trigonal Te (space group P3_121)
functional: PET-OMat-S (machine-learned potential)
average volume per atom: 35 Å^3/atom
experimental value: volume 33.77 Å³/atom (diffraction)